Crystal & Symmetry & System & Functional & Volume [Å³ per atom] & lab value \\
\hline
Na2WO4 & Fd-3m & - & r²SCAN & 13.4 & volume 13.59 Å³/atom (298 K, diffraction) \\
Be3N2 & P63/mmc & - & r²SCAN & 6.8 & Be3N2 (Ia-3): volume 6.75 Å³/atom (diffraction) \\
orthorhombic Ta$_2$Pt$_3$Se$_8$ & #55 & - & r²SCAN & 23.4 & - \\
rhombohedral Ac$_2$AsTe & #166 & - & r²SCAN & 35.5 & - \\
orthorhombic LaAu & #63 & - & GGA-PBEsol & 26.6 & - \\
hexagonal La$_3$CuSnS$_7$ & #173 & - & r²SCAN & 23.7 & - \\
Li2ZnHfO4 & P2/c & - & r²SCAN & 9.9 & - \\
TbTh2Al6 & P6/mmm & - & r²SCAN & 23.0 & - \\
monoclinic Rh$_3$AsTe$_3$ & #8 & spin-paired calculation & r²SCAN & 20.8 & - \\
tetragonal Pd$_5$AgTe$_2$ & #139 & - & r2SCAN+rVV10 & 19.4 & - \\
rhombohedral Gd$_2$CI & #166 & - & r²SCAN & 23.8 & - \\
ThCr2Si2-type PrCo₂P₂ & - & - & r²SCAN & 15.4 & - \\
monoclinic GdAl$_3$(BO$_3$)$_4$ & #5 & - & r²SCAN & 9.1 & volume 9.08 Å³/atom (diffraction) \\
Li11Rh7Pd4Ga22 & C2/m & - & r²SCAN & 13.8 & - \\
cubic RhIrAs & #216 & - & r2SCANh & 15.3 & - \\
orthorhombic Li$_4$MgTe$_3$ & #73 & - & r²SCAN & 26.1 & - \\
cubic CaLuPt$_2$ & #225 & - & r²SCAN & 20.0 & - \\
orthorhombic SrSi$_2$O$_5$ & #31 & - & r²SCAN & 13.9 & - \\
LaPtIn & P-62m & - & r²SCAN & 24.0 & - \\
orthorhombic Y$_5$IrPt$_2$As$_2$ & #63 & spin-paired calculation & r2SCAN+rVV10 & 22.9 & - \\
cubic KPaIr$_2$ & #225 & - & r²SCAN & 20.3 & - \\
tetragonal LiCuBr$_2$ & #141 & - & r2SCAN+rVV10 & 19.4 & - \\
orthorhombic LaPd$_2$Ge & #62 & - & r2SCAN+rVV10 & 19.6 & - \\
monoclinic Sm$_2$Bi$_4$O$_9$ & #3 & - & HSE06 & 17.5 & - \\